First-principles data

Formula	Space group	Case	Method	Remark	Result	experimental value
α-BiLi	-	(110)-oriented surface, film thickness 11.8 Å	vdW-DF-C09	doubtful	vacuum work function 3.8 eV	-
TaTi₂Zr₃N₆	C2/m, monoclinic	(010)-oriented surface, film thickness 4.7 Å	HSE	-	calculated E_gap 0.0 eV	-
ZnPtRhHf	I4̄m2, tetragonal	-	HSE	-	N(E) within ~0.4 eV of E_F 0.234 states/eV per atom	-
RuInO4	-	(001) film, about 8 Å thick (on the ordered crystal's own axes)	r²SCAN	not the ground state	largest on-site spin moment 1.938 μ_B	-
InZn₃AgS₅	P1, triclinic	sulfur-site chlorine (site 5 of 10), 1-in-20 replacement	r²SCAN+D3(BJ)-ATM	-	total spin magnetic moment of the cell 1 μ_B; largest on-site spin moment 0.244 μ_B	-
AlAuNb	P6̄m2, hexagonal	(112̄0)-oriented surface, film thickness 6.6 Å	HSE	-	N(E) within ~0.2 eV of E_F 0.551 states/eV per atom	-
KAgRuF6	P312	neutral H interstitial, 27-atom cell, from the pure elements	HSE	doubtful: it includes the strain energy of another functional's geometry	formation enthalpy 0.0 eV	-
Ni₃Mn₂Ge	R3̄m, rhombohedral	neutral nickel on the germanium site, 24-atom supercell, referenced to the pure elements	r²SCAN+rVV10	doubtful: it includes the strain energy of another functional's geometry	formation enthalpy 1.1 eV	-
Co₃Ta₂Si	P6₃/mmc, hexagonal	(101̄0)-oriented surface, film thickness 8.3 Å	HISS	doubtful: it includes the strain energy of another functional's geometry	E_surf 3.4 J/m²	-
ZrPbO₃	Imma, orthorhombic	zirconium-site scandium, 1-in-6 replacement	vdW-DF-C09	doubtful: it includes the strain energy of another functional's geometry	substitution energy E_sub 1.9 eV	-
Sn₂AuPd₉	P4/mmm, tetragonal	neutral tin on the palladium site (site 1 of 4), 24-atom supercell	MS1	-	N(E) within ~0.4 eV of E_F 0.591 states/eV per atom	-
Mo₂WNbSi₈	I4/mmm, tetragonal	neutral silicon-site vacancy (next to 4 Mo, 5 Si and 1 W), 24-atom supercell, referenced to the pure elements	SCAN+rVV10	-	formation enthalpy 3.3 eV	-
SnCaBa₂Te₄	P2/m, monoclinic	neutral tellurium-site vacancy (next to 3 Ba, 2 Ca and 1 Sn), 32-atom supercell, referenced to the pure elements	GGA-PBEsol	-	formation enthalpy 3.5 eV	-
IrBaP	P2₁3, cubic	phosphorus-site boron, 1-in-8 replacement	r²SCAN	-	lattice parameter a 6.465 Å; mean distance between the dopant and its 3 nearest neighbours 2.139 Å; relative change in volume per atom -1.654 %	-
BiAg₄Ca₄Sb₃	Pm, monoclinic	-	r²SCAN	-	ΔE_mix vs. Pnma CaAgSb and Pnma CaAgBi 1.496 meV/atom	-
Co₂LaAs₂	I4/mmm, tetragonal	(101)-oriented surface, film thickness 3.7 Å	GGA-PBEsol	-	N(E) within ~0.2 eV of E_F 0.934 states/eV per atom; spin polarization P close to the Fermi level -67.69 %; largest on-site spin moment 0.409 μ_B	-
ScPd4Au	Cmmm	-	GGA-PBEsol	-	V/N 15 Å3/atom	-
Ir4Ni5	I4/mmm	-	HSE03	-	N(E) within ~0.2 eV of E_F 1.035 states/eV per atom	-
YGe₂TaO₈	I4̄m2, tetragonal	neutral germanium-site vacancy (site 2 of 2), 36-atom supercell, referenced to the pure elements	r²SCAN	doubtful: two programs disagree under PBEsol	formation enthalpy 7.6 eV	-
Al₃Pt₅	Pbam, orthorhombic	platinum-site gold (next to 5 Al and 7 Pt), 1-in-20 replacement	GGA-PBEsol	-	N(E) within ~0.4 eV of E_F 0.312 states/eV per atom	-
2H-ScCuO2	P63/mmc	W substituting for Sc, 12.5% W	r²SCAN	-	total spin magnetic moment of the cell 3.001 μ_B; largest on-site spin moment 2.159 μ_B	-
Pd7Ni5	C2/m	(100) surface, 16.3 Å film	GGA-PBEsol	-	magnetic moment per atom 0.5 μ_B/atom	-
wadsleyite (Mg2SiO4)	Imma	-	r²SCAN	-	lattice parameter a 5.700 Å; cell parameter along the b axis 11.44 Å; unit-cell parameter c 8.249 Å	a = 5.689, b = 11.483, c = 8.253 Å (diffraction, on the paper's own axes)
Al₂TaTi₃N₂	P3m1, trigonal	nitrogen-site oxygen (next to 3 Ta and 3 Ti), 1-in-8 replacement	r²SCAN+D3(BJ)	-	N(E) within ~0.4 eV of E_F 0.427 states/eV per atom	-